Calculated properties

Formula & Space group & measured & Theory & Volume [Å3/atom] \\
\hline
BiSbMnFeO$_{6}$ & #146 & - & PET-OMat-S (machine-learned potential) & 13.0 \\
zinc-blende mercury telluride & - & volume 34.01 Å³/atom (diffraction) & PET-MAD-S 1.6 (machine-learned potential) & 35.6 \\
MgZnSi2N4 & P21 & - & PBE & 10.7 \\
SiSn & #186 & - & PBEsol & 26.9 \\
Cd$_{2}$HgF$_{6}$ & #71 & - & PET-MAD-S 1.6 (machine-learned potential) & 13.4 \\
ScBAl$_{2}$N$_{4}$ & #111 & - & PET-OMat-S (machine-learned potential) & 10.3 \\
Mg$_{2}$Cd$_{4}$SeTe$_{5}$ & #8 & - & MACE-MPA-0+D3(BJ) (machine-learned potential) & 33.4 \\
Sn$_{2}$SiC & #160 & - & PET-OMat-S (machine-learned potential) & 21.8 \\